* Ga$_2$SbP$_2$As (Pmm2, no. 25): PET-MAD-S 1.6 (machine-learned potential) (remark: without LO-TO splitting) highest-frequency Γ mode without LO–TO splitting 333 cm-1
* CsGeO6I (P312): MACE-MPA-0 (machine-learned potential) (remark: without LO-TO splitting) highest-frequency Γ mode without LO–TO splitting 632 cm-1
* FeNiAl$_2$ (P4/mmm, no. 123): GAM (remark: without LO-TO splitting) highest-frequency Γ mode without LO–TO splitting 379 cm-1
* 4H-Ge, shear strain of +1.5% between the [0001] and [11$\bar{2}$0] directions: Tersoff (force field) (remark: without LO-TO splitting) highest-frequency Γ mode without LO–TO splitting 333 cm-1 [observed: unstrained Ge (diamond type, Fd-3m): highest zone-centre phonon 301 cm⁻¹ (Raman scattering)]
* ZrTaAg8 (C2/m): PBEsol (remark: without LO-TO splitting) highest-frequency Γ mode without LO–TO splitting 205 cm-1
* half-Heusler MgCuSb, under biaxial strain of -1.5% in the (001) plane: LDA (remark: without LO-TO splitting) highest-frequency Γ mode without LO–TO splitting 232 cm-1
* InGa5P3As3 (Pmm2): PBEsol (remark: without LO-TO splitting) highest-frequency Γ mode without LO–TO splitting 366 cm-1
* Na2BeGeP2 (P3m1): PBEsol (remark: without LO-TO splitting) highest-frequency Γ mode without LO–TO splitting 678 cm-1
* Co2Pd2Pt (I4mm): EAM (force field) (remark: without LO-TO splitting) highest-frequency Γ mode without LO–TO splitting 273 cm-1
* FeZnTi$_2$O$_6$ (R3, no. 146): PET-OMat-S (machine-learned potential) (remark: without LO-TO splitting) highest-frequency Γ mode without LO–TO splitting 675 cm-1
* C$_6$F$_8$O$_4$ (P$\bar{1}$, no. 2), pressurized to 6 GPa: CHGNet 0.3.0+D3(BJ) (machine-learned potential) (remark: without LO-TO splitting) highest-frequency Γ mode without LO–TO splitting 1738 cm-1
* 4H-ZnS, initially P63mc: PBEsol (remark: without LO-TO splitting) highest-frequency Γ mode without LO–TO splitting 338 cm-1 [observed: ZnS (F-43m): highest zone-centre phonon 278 cm⁻¹ (at 16 K, by Raman scattering)]